Q: What does DFT-r2SCAN give for Au4SnSb (space group P4/mmm)?
A: The volume is 20.4 A^3/atom.

As measured, Nb (Im-3m) has a volume of 18.56 Å³/atom (diffraction).
Task: estimate the PET-OMat-S (machine-learned potential) result for Nb (space group No. 66).
Answer: volume 18.8 A^3/atom

Q: What does r2SCAN+SOC give for SrLa$_2$InN (space group No. 123)?
A: The volume is 27.7 A^3/atom.

Task: estimate the DFT-r2SCAN result for Y$_3$CuSnS$_7$ (space group No. 173) (+1% equibiaxial strain in (0001)).
Answer: volume 21.6 A^3/atom

Q: What does MS-PBEl give for Ag2ZnSnTe4 (space group I-42m)?
A: The volume is 32.1 A^3/atom.

Q: What does DFT-PBEsol give for FeCo$_2$In$_4$ (space group No. 139) (remark: doubtful)?
A: The volume is 16.6 A^3/atom.

Experiment gives SiS2 (I-42d) a volume of 21.34 Å³/atom (diffraction).
Task: estimate the HISS result for SiS$_2$ (space group No. 33).
Answer: volume 21.9 A^3/atom

Task: estimate the DFT-HSE06 result for Ta$_2$Li (space group No. 11) (at p = 10 GPa).
Answer: volume 16.0 A^3/atom

Task: estimate the DFT-r2SCAN result for Rb$_2$MgSiSe$_4$ (space group No. 121).
Answer: volume 28.8 A^3/atom

Q: What does DFT-PBEsol give for Li$_5$PO (space group No. 123)?
A: The volume is 11.0 A^3/atom.

Q: What does vdW-DF-cx give for AgTeF$_6$ (space group No. 225) (+1.6% equibiaxial strain in (111))?
A: The volume is 20.4 A^3/atom.

Task: estimate the r2SCAN+D3(BJ)+SOC result for TaNb$_2$C$_2$ (space group No. 166).
Answer: volume 12.7 A^3/atom